[PBEsol] IrPd8 (space group I4/mmm, no. 139), (001) surface plane, 3.9 Å film: work function = 5.22 eV
[r2SCAN] Ni2Cu (space group I41/amd), (001) surface, 10.5 Å film: work function = 4.84 eV
[r²SCAN+SOC] YCu2Ga2 (space group P4/nmm, no. 129), (100) surface plane, 8.1 Å film: work function = 4.15 eV
[HSE06] InSn2Se4 (space group I-42d, no. 122), (110) surface plane, 7.0 Å film: work function = 5.21 eV
[HSE06] MgZn6Ga2 (space group Immm, no. 71), (010) surface plane, 14.9 Å film: work function = 4.23 eV
[PBEsol] hcp calcium metal, (0001) surface plane, 9.6 Å film: work function = 3.04 eV [measured: Ca (Fm-3m): work function = 2.87 eV]
[HSE06+D3(BJ)] GdTe3 (gadolinium tritelluride) (space group Cmcm, no. 63), nanosheet, 1 layer (remark: doubtful: this k-mesh is coarse for a metal): work function = 5.06 eV
[PBEsol] SrLaCo (space group Cmcm, no. 63), (001) surface plane, 9.8 Å film: work function = 2.31 eV
[PBEsol] FeCo5 (space group P4/mmm, no. 123), (110) surface plane, 3.5 Å film: work function = 4.74 eV
[r2SCAN] SrAu2Zn2 (space group I4/mmm, no. 139), (100) surface plane, 6.3 Å film: work function = 3.64 eV
[r2SCAN] Ir4CuAl5 (space group P4/mmm, no. 123), (110) surface plane, 4.2 Å film: work function = 4.99 eV
[rev-vdW-DF2] SiTe (space group R-3m), sheet, 1 layer (remark: doubtful): work function = 3.93 eV